DFT results

Q: What does DFT-HSE06 give for Cd₂Cs₂KMg₂RbSb₄ [Fmm2] (+1.2% strain applied along the [100] axis)?
A: The maximum distance from Rb to its first-shell neighbors is 4.400 Å and the mean strain normal to the load axis is -0.312 %.

Q: What does DFT-r2SCAN give for LuAgMo2O8 [P-3m1] (at 5 GPa)?
A: The computed direct gap Eg,dir is 3.256 eV.
Experiment gives LuAgMo2O8 (scheelite-type, I41/a) at ambient pressure a band gap of 3.08 eV.

Q: What does DFT-PBEsol give for CrO₂S₃Sb₂ [I4/mmm] (AFM, alternating (110) planes)?
A: The DOS within ~0.4 eV of EF is 0.481 states/eV per atom, the maximum atom-resolved spin moment is 2.567 Bohr magnetons and the energy relative to the FM-initialized state is -17.86 meV per Cr atom.

Q: What does MEAM (force field) give for Ni₇Pt [P-6m2] (+1.5% strain applied along the [11-20] axis)?
A: The atomic volume is 11.6 Å^3/atom.

Task: estimate the DFT-r2SCAN result for Au₂I₄KTl [I222] ((010)-plane biaxial strain: -2.4%) (remark: doubtful).
Answer: electron effective mass m* 1.00 m₀

Task: estimate the DFT-r2SCAN result for CO2 [Pa-3] (remark: doubtful: it includes the strain energy of another functional's geometry).
Answer: ΔE relative to P42/mnm -7.89 meV atom⁻¹

Q: What does r2SCAN+D3(BJ) give for CaF₆Pb [R-3]?
A: The electron effective mass m* is 0.67 m₀.

Q: What does DFT-PBEsol give for AlB₄Mn₃ [Pmmm] ((001)-plane biaxial strain: -2%)?
A: The DOS within ~0.2 eV of EF is 0.426 states/eV per atom, the spin polarisation of the electronic states near the Fermi level is 6.82 %, the maximum atom-resolved spin moment is 1.549 Bohr magnetons, the magnetocrystalline anisotropy K per atom (K > 0 for an easy axis) is 0.017 meV atom⁻¹, the magneto-crystalline anisotropy energy (MAE) per volume (positive values favour an easy axis) is 0.335 MJ/m³ and the orbital moment m_orb of the most strongly magnetic element is -0.004 Bohr magnetons.

Task: estimate the DFT-HSE06 result for a sheet of Sn2SeTe (on the lattice of Ge2SeTe) (remark: doubtful: this k-mesh is coarse for a metal).
Answer: workfunction 3.37 eV

Task: estimate the DFT-r2SCAN result for C6H4INO [P21].
Answer: computed band gap 0.88 eV

Task: estimate the DFT-HSE06 result for AsAu₃BiNa₂Rb [R3m].
Answer: computed direct gap Eg,dir 0.870 eV

Task: estimate the DFT-r2SCAN result for Ni2CuZn [Fm-3m] (on the lattice of Ni2CuSn).
Answer: DOS within ~0.2 eV of EF 0.334 states/eV per atom, mean Fermi velocity ⟨vF⟩ 5.181 10⁵ m/s and maximum atom-resolved spin moment 0.000 Bohr magnetons

Q: What does vdW-DF-C09 give for Ba₂PdRhSn₄ [Amm2] ((100)-plane biaxial strain: +3%) (remark: doubtful: the k-mesh, or the interpolation on it, may be too coarse)?
A: The DOS within ~0.2 eV of EF is 0.479 states/eV per atom.

Task: estimate the DFT-HSE06 result for Ag2VPO6 [C2/m].
Answer: atomic volume 12.6 Å^3/atom
Experimentally, it has a volume of 12.33 Å³/atom (diffraction).

Task: estimate the DFT-HSE06 result for Mg₆W [Fm-3m].
Answer: ΔHf 0.36 eV per atom

Task: estimate the rev-vdW-DF2 result for ZrTiTe4 [P2/m] (+2.4% biaxial strain in the (100) plane, other dimensions held).
Answer: strain energy 8.734 meV atom⁻¹ and mean in-plane stress σ∥ (positive = tensile) 2.093 GPa

Q: What does DFT-r2SCAN give for Ag8SiGe3S12 [P1]?
A: The harmonic mean of the directional hole effective masses is 1.898 m₀.

Task: estimate the DFT-HSE06 result for FePdSe₄ [R-3] (remark: doubtful: it includes the strain energy of another functional's geometry).
Answer: total energy with respect to the P21/c-ordered phase -12.14 meV atom⁻¹

Task: estimate the DFT-HSE06 result for Ag₁₃In₃ [Amm2] (+1% strain applied along the [100] axis).
Answer: atomic volume 18.5 Å^3/atom

Task: estimate the DFT-PBEsol result for B20 CrGe [P213] (at 6 GPa).
Answer: net magnetic moment μ 0.30 Bohr magnetons per atom

Q: What does SCC-DFTB (tight binding) give for 3C-Ag (+1.5% biaxial (110) strain at constant perpendicular cell length)?
A: The DOS within ~0.2 eV of EF is 0.346 states/eV per atom, the mean Fermi velocity ⟨vF⟩ is 11.53 10⁵ m/s, the strain energy is 5.944 meV atom⁻¹ and the mean in-plane stress σ∥ (positive = tensile) is 3.225 GPa.

Q: What does DFT-PBEsol give for AsFePd [P4/nmm]?
A: The net magnetic moment μ is 0.32 Bohr magnetons per atom.

Task: estimate the PET-OMat-S (machine-learned potential) result for AuNi₂Pd₉ [P4/mmm].
Answer: atomic volume 14.9 Å^3/atom

Task: estimate the DFT-PBEsol result for CdCo₂GaIr₂Ti₂ [P-4m2].
Answer: bulk modulus 215 GPa

Q: What does PET-OMAD-S (machine-learned potential) give for Al₃As₇Ga₃In [R3m]?
A: The atomic volume is 23.6 Å^3/atom.

Q: What does DFT (LDA) give for ScSe₃Y [P2₁/m]?
A: The harmonic mean of the directional hole effective masses is 0.388 m₀.

Q: What does EAM (force field) give for AlCoCu₂Pt₂ [Fmm2] (under 3 GPa pressure) (remark: doubtful: it relaxed to a cell whose proportions differ from the given one's by over 8%)?
A: The atomic volume is 13.1 Å^3/atom.

Q: What does MACE-MPA-0 (machine-learned potential) give for Y2PdGe [P21/m] (remark: without LO-TO splitting)?
A: The highest optical phonon frequency at Γ is 166 cm-1.

Task: estimate the TASK result for C4H4Cl2 [P-1] (at 1.5 GPa).
Answer: computed direct gap Eg,dir 3.158 eV

Q: What does DFT-HSE06 give for GaNZr₆ [R-3]?
A: The DOS within ~0.2 eV of EF is 0.587 states/eV per atom.

Q: What does DFT-PBEsol give for NiWO4 [P2/c] (+4.5% uniaxial strain along [010], other dimensions held)?
A: The electron effective mass m* is 0.94 m₀.

Task: estimate the PET-OMat-S (machine-learned potential) result for Ca₃Si₁₀Sr₃ [C2].
Answer: shear modulus (VRH average) 25.96 GPa, Young's modulus (Voigt–Reuss–Hill average) 65.11 GPa, ν_VRH 0.254, longitudinal sound velocity vl (polycrystalline) 5.135 km s⁻¹, S-wave velocity of the polycrystalline material 2.949 km s⁻¹ and ΘD (elastic) 342.5 K